Calculated properties

| Crystal | Symmetry | System | Theory | Remark | Result | expt. |
|---|---|---|---|---|---|---|
| rhombohedral In2O3 | R3m, rhombohedral | - | CHGNet 0.3.0 (machine-learned potential) | - | volume 14.1 Å³ per atom | In2O3 (R-3c): volume 12.61 Å³/atom (diffraction) |
| hexagonal ordered Zr0.5Ti0.5Ge | P-6m2, hexagonal | initial space group P-6m2 | vdW-DF-cx | - | density of states within about 0.2 eV of the Fermi level 0.220 states/eV per atom; mean Fermi velocity 3.839 10⁵ m/s | - |
| monoclinic GaAlInP3 | Cm, monoclinic | - | PET-OMAD-S+D3(BJ) (machine-learned potential) | - | shear modulus (Hill average) 37.20 GPa; Young's modulus (Hill average) 96.58 GPa; highest zone-centre vibration of the computed cell 440.2 cm⁻¹; energy relative to the P3m1 order with 33% unlike pairs -7.486 meV/atom | - |
| tetragonal Pb2AlTaO6 | P4/mmm, tetragonal | - | PBE | - | bulk modulus 175 GPa | - |
| trigonal GaAlNP | P3m1, trigonal | +2.4% axial strain in the [11-20] direction | PET-OMat-S (machine-learned potential) | - | lowest optical phonon at the zone centre (negative if imaginary) 108.2 cm⁻¹ | - |
| cubic V4N | Pm-3m, cubic | - | PBE | doubtful: it includes the strain energy of another functional's geometry | formation energy -0.49 eV per atom | - |
| orthorhombic AgFeZn2F7 | Imma, orthorhombic | - | PBE+U | - | volume 13.1 Å³ per atom | - |
| monoclinic CoNiCu | C2, monoclinic | -4.5% equibiaxial strain in (010) | PBEsol | - | volume 10.2 Å³ per atom | - |
| rhombohedral ordered Mg0.5Zn0.5CrO3 | R3, rhombohedral | - | PBE+U | - | volume 10.3 Å³ per atom | - |
| cubic KCdF3 | - | - | AM05 | - | theoretical smallest direct gap 4.794 eV | - |
| trigonal Ti3Mo3C4Si2 | P-3m1, trigonal | - | r²SCAN+rVV10 | - | density of states within about 0.4 eV of the Fermi level 0.504 states/eV per atom | - |
| double perovskite Ba2MgWO6 | Fm-3m | +1.6% biaxial strain in the (001) plane, other dimensions held | CHGNet 0.3.0 (machine-learned potential) | - | energy relative to the unstrained cell 5.011 meV/atom; mean in-plane stress, positive in tension 3.538 GPa | - |
| rhombohedral ordered Sn0.2Si0.8C | R3m, rhombohedral | - | PET-MAD-S 1.6 (machine-learned potential) | - | bulk modulus 196 GPa | - |
| trigonal Pb2ZnSe3 | P-3m1, trigonal | - | PBEsol | doubtful | density of states within about 0.2 eV of the Fermi level 0.016 states/eV per atom | - |
| Ca2ZrTiO6 | Fm-3m | - | MACE-MPA-0 (machine-learned potential) | without LO-TO splitting | highest zone-center phonon frequency 860 cm⁻¹ | - |
| trigonal SnBi2Sb2Te7 | P-3m1, trigonal | - | HSE06@PBE | doubtful: the step to a band edge, which was taken from another method's bands, may not hold here | theoretical band gap 0.29 eV | - |
| rhombohedral HfCl3 | R-3, rhombohedral | - | PET-OMAD-S (machine-learned potential) | doubtful: it includes the strain energy of another functional's geometry | energy relative to the P-31m structure 0.48 meV/atom | - |
| In6As | R-3m | - | PET-OMAD-S (machine-learned potential) | - | volume 32.7 Å³ per atom | - |
| 2H-WSSe | P63mc | - | B3PW91 | - | theoretical band gap 1.74 eV | WSSe (P3m1): optical gap 1.84 eV (film, 1 layer, photoluminescence band centre) |
| trigonal Cu2ScGaO4 | P-3m1, trigonal | - | PBEsol | - | density 5.383 g/cm³; mean distance to the nearest neighbour 1.884 Å; lattice constant a 3.092 Å; lattice constant c 11.39 Å; mean distance from the Sc site to its 6 nearest neighbours 2.079 Å | - |
| tetragonal Ti2PdZn | P4/mmm, tetragonal | - | PBEsol | - | formation energy -0.36 eV per atom | - |
| orthorhombic BaSnN3 | Imma, orthorhombic | fixed BaSnO3 cell | vdW-DF2 | - | density of states within about 0.4 eV of the Fermi level 1.036 states/eV per atom | - |
| Ga4NP3 | P-4m2 | +2.25% shear strain between [100] and [001] | r2SCAN | - | mean electron effective mass 0.14 electron masses | - |
| rhombohedral ordered Hf0.25Zr0.5Ti0.25Se2 | R3m, rhombohedral | at 4 GPa | PBEsol | - | lattice constant a 4.854 Å; lattice constant c 34.75 Å; density 7.310 g/cm³; mean distance to the nearest neighbour 2.609 Å | - |